{"formula": "cadmium metatitanate (CdTiO3)", "sg": "R32", "xc": "MACE-MPA-0 (machine-learned potential)", "formation enthalpy [eV per atom]": -2.34, "experimental value": "CdTiO3 (phase not stated): formation enthalpy -1231.8 kJ/mol, or -2.5535 eV/atom (298 K)"}
{"formula": "ordered Ta0.5Nb0.5As0.5P0.5", "sg": "Imm2", "xc": "DFT (PBEsol)", "remark": "doubtful: it includes the strain energy of another functional's geometry", "formation enthalpy [eV per atom]": -0.83}
{"formula": "ordered LaIn0.5Ga0.5O3", "sg": "R-3", "xc": "revPBE", "formation enthalpy [eV per atom]": -2.53}
{"formula": "ordered Hf0.25Zr0.25Ti0.5O2", "sg": "P1", "xc": "MACE-MPA-0+D3(BJ) (machine-learned potential)", "formation enthalpy [eV per atom]": -3.41}
{"formula": "Co3Al4", "sg": "C2/m", "xc": "DFT (PBEsol)", "formation enthalpy [eV per atom]": -0.24}
{"formula": "Sn2GeTe2Se4", "case": "two-dimensional crystal", "xc": "DFT (PBE)", "formation enthalpy [eV per atom]": -0.17}
{"formula": "antifluorite Li2Te", "sg": "Fm-3m", "xc": "r2SCAN+D3(BJ)", "remark": "doubtful: it includes the strain energy of another functional's geometry", "formation enthalpy [eV per atom]": -1.21, "experimental value": "formation enthalpy -85 kcal/mol, or -1.23 eV/atom (298 K)"}
{"formula": "LaY2Al3O9", "sg": "P-3m1", "xc": "SevenNet-0 (machine-learned potential)", "formation enthalpy [eV per atom]": -3.26}
{"formula": "ScNbSiGe", "sg": "Pmc21", "xc": "DFT (PBE)", "remark": "doubtful: it includes the strain energy of another functional's geometry", "formation enthalpy [eV per atom]": -0.61}
{"formula": "ordered Hf0.5Ti0.5Si2", "sg": "Amm2", "xc": "r2SCAN meta-GGA", "remark": "doubtful: it includes the strain energy of another functional's geometry", "formation enthalpy [eV per atom]": -0.54}
{"formula": "Ca4CTeI2", "sg": "C2/m", "xc": "SevenNet-l3i5 (machine-learned potential)", "formation enthalpy [eV per atom]": -1.09}
{"formula": "ScGe2NbTe8", "sg": "Cm", "xc": "r2SCAN meta-GGA", "remark": "doubtful: it includes the strain energy of another functional's geometry", "formation enthalpy [eV per atom]": -0.44}
{"formula": "AlGaZnO4", "sg": "Imma", "xc": "MACE-MPA-0 (machine-learned potential)", "formation enthalpy [eV per atom]": -2.35}
{"formula": "InGa2Al2Sb5", "sg": "Cm", "xc": "DFT-LDA", "formation enthalpy [eV per atom]": -0.15}
{"formula": "Ti2GeSi3", "sg": "P2/c", "xc": "DFT (PBEsol)", "formation enthalpy [eV per atom]": -0.62}
{"formula": "Cd5HgS6", "sg": "Pm", "xc": "rev-vdW-DF2", "formation enthalpy [eV per atom]": -0.66}
{"formula": "LiAuI4", "sg": "P21/c", "case": "two-dimensional crystal, 1L", "xc": "MACE-MPA-0+D3(BJ) (machine-learned potential)", "formation enthalpy [eV per atom]": -0.67}
{"formula": "ordered Zn0.75Cd0.25O", "sg": "Pm-3m", "xc": "r2SCAN meta-GGA", "formation enthalpy [eV per atom]": -1.36}
{"formula": "Pb3Sn2Se3S2", "sg": "Cm", "xc": "DFT-LDA", "remark": "doubtful: it includes the strain energy of another functional's geometry", "formation enthalpy [eV per atom]": -0.49}
{"formula": "HfSn2Te3Se3", "case": "two-dimensional crystal", "xc": "DFT-LDA", "remark": "doubtful: it includes the strain energy of another functional's geometry", "formation enthalpy [eV per atom]": -0.40}
{"formula": "rock-salt ZrC", "sg": "Fm-3m", "xc": "WC", "remark": "doubtful: it includes the strain energy of another functional's geometry", "formation enthalpy [eV per atom]": -0.95, "experimental value": "formation enthalpy -207.1 kJ/mol (298 K)"}
{"formula": "ordered Al0.5In0.5I3O9", "sg": "P3", "xc": "SevenNet-0+D3(BJ) (machine-learned potential)", "formation enthalpy [eV per atom]": -0.91}
{"formula": "MgZn3S3Te", "sg": "Amm2", "xc": "DFT-LDA", "formation enthalpy [eV per atom]": -0.90}
{"formula": "OsFe3B4", "sg": "Pm", "xc": "MS2", "remark": "doubtful: it includes the strain energy of another functional's geometry", "formation enthalpy [eV per atom]": -0.15}
{"formula": "cubic cadmium(II) telluride", "xc": "PW91", "remark": "doubtful: it includes the strain energy of another functional's geometry", "formation enthalpy [eV per atom]": -0.46, "experimental value": "formation enthalpy -102 kJ/mol (293 K)"}
{"formula": "FePtNi2", "sg": "Cmmm", "xc": "PET-OMat-S (machine-learned potential)", "formation enthalpy [eV per atom]": -0.10}
{"formula": "CoPd", "sg": "P-6m2", "xc": "PET-OMat-S (machine-learned potential)", "formation enthalpy [eV per atom]": 0.10}
{"formula": "Al5Ga3B2As10", "sg": "R3m", "xc": "PET-OMat-S (machine-learned potential)", "formation enthalpy [eV per atom]": -0.21}
{"formula": "TiSTe", "sg": "P3m1", "case": "sheet, 1 layer", "xc": "DFT-LDA", "remark": "doubtful: it includes the strain energy of another functional's geometry", "formation enthalpy [eV per atom]": -1.06}
{"formula": "skippenite (Bi2Se2Te)", "sg": "R-3m", "xc": "r2SCAN+rVV10", "remark": "doubtful: it includes the strain energy of another functional's geometry", "formation enthalpy [eV per atom]": -0.35, "experimental value": "formation enthalpy -128 kJ/mol"}
{"formula": "lead metagermanate (PbGeO3)", "sg": "C2/m", "xc": "DFT (PBEsol)", "formation enthalpy [eV per atom]": -1.43}
{"formula": "Ta2Nb2C3", "sg": "R3m", "xc": "r2SCAN meta-GGA", "remark": "doubtful: it includes the strain energy of another functional's geometry", "formation enthalpy [eV per atom]": -0.67}